Compound & Space group & System & observed & Method & Remark & Result \\
\hline
α-cristobalite-like CO₂ & - & (001)-oriented surface, 8.5 Å thick layer & - & B3LYP & - & electron affinity χ 2.74 eV \\
CrBr₂ & C2/m & two-dimensional structure, 1L & - & MACE-MPA-0+D3(BJ) (machine-learned potential) & not the ground state & cleaving energy 0.27 J/m² \\
Sb₃GaSe₄Te₂ & - & neutral tellurium-on-antimony antisite (next to 6 Se) in a sheet, pure-element reservoirs, 20-atom supercell & - & DFT (PBE) & - & energy of formation 1.16 eV \\
rutile SnO₂ & P4₂/mnm & - & a = 4.73, c = 3.18 Å (cassiterite), density = 7 g/cm³ (tetragonal) & DFT (PBEsol) & - & unit-cell edge length a 4.769 Å; lattice constant c 3.212 Å; ρ_calc 6.851 g/cm3; average nearest-neighbor distance 2.066 Å; shortest interatomic distance d_min 2.066 Å \\
α-GeSe & Pnma & - & band gap = 1.0 eV (single crystal, optical absorption) & DFT-LDA & - & calculated Eg 0.20 eV \\
KAuS & Cmcm & neutral Au interstitial, 24-atom cell, from the pure elements & - & PET-OMat-S+D3(BJ) (machine-learned potential) & - & energy of formation 1.73 eV \\
ordered InP₀.₆Sb₀.₄ & Imm2 & - & - & PET-OMAD-S (machine-learned potential) & - & min. optical phonon freq. at Γ (imag. as negative) 31.68 cm⁻¹ \\
ordered In₀.₅Ga₀.₅N & R3m & (11-20)-oriented surface, 8.4 Å thick layer & - & DFT (PBEsol) & - & electron affinity χ 4.65 eV \\